Computed values

MnGa4 (R-3m), Ta substituting for Mn, 1 in 6 | r2SCAN | average DOS within approximately ±0.4 eV of the Fermi level: 0.210 states/eV per atom | spin polarization near the Fermi level: 9.58 % | cell spin magnetic moment: 0.830 Bohr magnetons | largest atomic spin magnetic moment: 1.716 Bohr magnetons
MgRh2Zn2, (100) film, about 14 Å thick (on the ordered crystal's own axes) | PBEsol | vacuum work function: 4.4 eV
Fe₅Ni₃PdPt (P4mm, No. 99), (110) face, film 3.7 angstroms in thickness | r2SCAN | vacuum work function: 4.7 eV
NbSeSi (P4/nmm, No. 129) | r2SCAN+D3(BJ) | average DOS within approximately ±0.4 eV of the Fermi level: 0.386 states/eV per atom
BaMgAsF, (100) film, about 11 Å thick (on the ordered crystal's own axes) | r2SCAN | conduction band minimum below the vacuum level: 2.2 eV
Li₂O (P4₂/mnm, No. 136), (001) face, film 10.7 angstroms in thickness | HSE06 | conduction band minimum below the vacuum level: 1.4 eV
AlMn (Pm3̄m, No. 221), Co-for-Mn substitution, on 1 of 16 sublattice sites | PBEsol | average DOS within approximately ±0.4 eV of the Fermi level: 0.903 states/eV per atom | spin polarization near the Fermi level: -73.18 % | cell spin magnetic moment: 27.5 Bohr magnetons | largest atomic spin magnetic moment: 2.167 Bohr magnetons
Ge₂PdYZn (I4̄m2, No. 119), neutral antisite Zn on the Pd sublattice, cell size N_atoms = 25 | r2SCAN+D3(BJ) | average DOS within approximately ±0.4 eV of the Fermi level: 0.251 states/eV per atom
BaSiGe (P213) | MS0 (remark: doubtful: it includes the strain energy of another functional's geometry) | energy of mixing ΔE_mix (reference states: BaSi₂ and BaGe₂, both in space group P4332): 32.95 meV atom⁻¹
CdO₂Zn (P3m1, No. 156), neutral missing O atom (site 4 of 6), 36-atom host supercell, chemical potentials taken from the elemental phases | LDA (remark: doubtful: it includes the strain energy of another functional's geometry) | E_f: 4.4 eV
Mg₂Pt (I4/mcm, No. 140), (101) face, film 18.9 angstroms in thickness | PBEsol | surface formation energy: 1.3 J/m^2
Cu₂GeO₄ (Fddd, No. 70) | PBEsol+DMFT (remark: not the ground state) | largest lasting magnetic moment of any d shell in the paramagnetic regime: 0.851 Bohr magnetons | maximum instantaneous local moment of a d shell: 0.938 Bohr magnetons
N₃W₂ (P6₃/mmc, No. 194) | r2SCAN+D3(BJ) | unit cell dimension a: 2.888 angstrom | c-axis lattice parameter: 15.38 angstrom; vs expt.: a = 2.89, c = 15.286 Å
Sr2Pd6BSi (C2/m), neutral Sr vacancy, 30-atom cell, from the pure elements | r2SCAN | E_f: 3.5 eV
Ba2SrCa (P4mm) | OFR2 (remark: doubtful: it includes the strain energy of another functional's geometry) | formation energy from the elements: 0.0 eV atom⁻¹
Hf₂PSe (R3m, No. 160), As-for-P substitution, 14.3% As-doped | r2SCAN | average DOS within approximately ±0.4 eV of the Fermi level: 0.551 states/eV per atom
AgMgZn₂ (I4̄m2, No. 119), (100) face, film 8.2 angstroms in thickness | r2SCAN+D3(BJ) | average DOS within approximately ±0.2 eV of the Fermi level: 0.322 states/eV per atom
AlCoTiV, thin (110)-oriented layer, approximately 8 Å thick, with Mg on the outermost Al sites | r2SCAN (remark: doubtful) | average DOS within approximately ±0.2 eV of the Fermi level: 0.442 states/eV per atom | spin polarization near the Fermi level: 67.75 % | largest atomic spin magnetic moment: 1.923 Bohr magnetons
RuPS (P21/c), (100) surface, 10.7 Å film | GW (G₀W₀@r2SCAN) | calculated minimum direct band gap: 1.087 eV
Mn2Al3Si2 (Cm), (010) surface, 6.0 Å film | r2SCAN (remark: doubtful) | calculated VBM–CBM gap: 0.0 eV
AgAu₅ (Cmmm, No. 65), Mg-for-Ag substitution, on 1 of 6 sublattice sites | PBEsol (remark: doubtful) | substitution energy E_sub: -1.5 eV
RbCO2 (Pbam), neutral O vacancy (site 1 of 2), 32-atom cell | PBEsol0 | calculated HOMO-LUMO gap: 3.033 eV
Ga₂MnO₈W (Cmmm, No. 65) | EV93 | effective mass of electrons: 0.51 mₑ
Tl2Au4S3 (Pmmn), neutral Tl vacancy, 36-atom cell | r2SCAN (remark: doubtful) | cell spin magnetic moment: 0.136 Bohr magnetons | largest atomic spin magnetic moment: 0.021 Bohr magnetons